Simulation summary

Q: What does r2SCAN+rVV10 give for CuPuOS [P4/nmm]?
A: The volume is 15.5 Å³ per atom.

Q: What does GGA-PBEsol give for Na₂Nb₂As₂O [I4/mmm]?
A: The volume is 18.7 Å³ per atom.

In the lab, LiPt2 (Fd-3m) shows a volume of 18.29 Å³/atom (diffraction).
Task: estimate the r2SCAN+rVV10 result for LiPt₂ [P3̄m1].
Answer: volume 14.2 Å³ per atom

Q: What does r2SCAN+U give for Mg₅VO₆ [C2/m]?
A: The volume is 9.5 Å³ per atom.

Task: estimate the HSE06 hybrid DFT result for ilmenite-type magnesium metastannate [R3̄].
Answer: volume 11.2 Å³ per atom

Q: What does r2SCAN meta-GGA give for LaHf₂N₃ [P3̄m1]?
A: The volume is 13.4 Å³ per atom.

Task: estimate the r2SCAN meta-GGA result for Sr₄Ir₂O₉ [P321].
Answer: volume 14.6 Å³ per atom

Q: What does r2SCAN meta-GGA give for Ni11Pt2B12 [C2/m]?
A: The volume is 8.5 Å³ per atom.

Task: estimate the r2SCAN+rVV10 result for KNaGa2Ti4O12 [P21/m].
Answer: volume 12.4 Å³ per atom

Q: What does r2SCAN+rVV10 give for Mg₉Te₂Se₅S₂ [Pmn2₁]?
A: The volume is 26.6 Å³ per atom.

Task: estimate the r2SCAN meta-GGA result for Ba₈Al₁₀O₅(BO₃)₁₂ [P1̄].
Answer: volume 13.1 Å³ per atom

Task: estimate the r2SCAN+rVV10 result for TlZr₂AsSe₂ [P3̄m1].
Answer: volume 23.6 Å³ per atom

Task: estimate the r2SCAN meta-GGA result for Li₂Pt₈Cu₅ [P2/m].
Answer: volume 13.7 Å³ per atom

Q: What does GGA-PBEsol give for CsRu4Ga2Sb2 [P4/mmm]?
A: The volume is 20.7 Å³ per atom.

Task: estimate the r2SCAN+D4 result for GeSbBr [P3̄m1].
Answer: volume 32.8 Å³ per atom

Q: What does r2SCAN meta-GGA give for YScZrPbB3N [P-6m2]?
A: The volume is 14.1 Å³ per atom.